Computed values

## GaAlP2 [R3m], +1.5% biaxial strain in the (0001) plane, other dimensions held
GFN1-xTB (tight binding) results
lowest optical phonon at the zone centre (negative if imaginary): 83.62 cm⁻¹

## NbTe₂Br₂ [P1̄, no. 2], (001) biaxial strain, ε = +4.5%
PET-OMat-S+D3(BJ) (machine-learned potential) results
energy relative to the unstrained cell: 28.99 meV/atom
mean in-plane stress, positive in tension: 3.388 GPa

## ZnPSe₂S [P1̄, no. 2]
r2SCAN+D3(BJ) results
lattice constant a: 6.107 Å
lattice constant b: 6.183 Å
lattice constant c: 7.475 Å
density: 4.386 g/cm³
mean distance to the nearest neighbour: 2.201 Å

## AgFe2IO6 [R3]
HISS results
lowest optical phonon at the zone centre (negative if imaginary): 76.90 cm⁻¹

## Ba₂AgGa [R3m, no. 160]
HSE results
lowest optical phonon at the zone centre (negative if imaginary): 54.58 cm⁻¹

## Ag5Sn [P-62m], +2% biaxial strain in the (0001) plane
TM results
density of states within about 0.2 eV of the Fermi level: 0.338 states/eV per atom

## CaMg₂CdO₄ [Cmmm, no. 65], (001) biaxial strain, ε = -1.5%
GGA-PBEsol results
remark: without LO-TO splitting
top optical phonon: 580 cm-1

## TaNb3B2C2 [Cm]
HSE results
calculated band gap: 0.00 eV

## Hf₂ZrGa₃ [Cmmm, no. 65]
HISS results
lowest optical phonon at the zone centre (negative if imaginary): 119.9 cm⁻¹

## 1T-PdSe2 [P-3m1], +1% uniaxial strain along [0001]
MACE-MPA-0 (machine-learned potential) results
volume: 20.5 Å³/atom
expt.: unstrained PdSe2 (Pbca): volume 21.20 Å³/atom (diffraction)

## zinc-blende gallium antimonide [F4̄3m, no. 216], at a pressure of 4.5 GPa
GGA-PBEsol results
volume: 26.5 Å³/atom

## Cu₂MgSiS₄ [Pc, no. 7]
r2SCAN+rVV10 results
energy of formation: -0.90 eV/atom

## Ti6ZnSn2 [P-62m]
r²SCAN results
resistivity from phonons at 300 K (in the basal plane): 183.8 μΩ cm
resistivity from phonons at 300 K (along c): 30.19 μΩ cm
electron-phonon coupling constant λ: 0.385
electrons' mean free path at 300 K: 2.608 nm

## NbHf₅C₆ [P3̄m1, no. 164]
r²SCAN results
volume: 12.3 Å³/atom

## LiCdIrH₆ [F4̄3m, no. 216]
HSE results
energy of formation: -0.30 eV/atom

## In₄N₃As [P3m1, no. 156], ε = -3.6% along [0001], all other strain components zero
r²SCAN results
remark: doubtful: the k-mesh, or the interpolation on it, may be too coarse; without LO-TO splitting
top optical phonon: 561 cm-1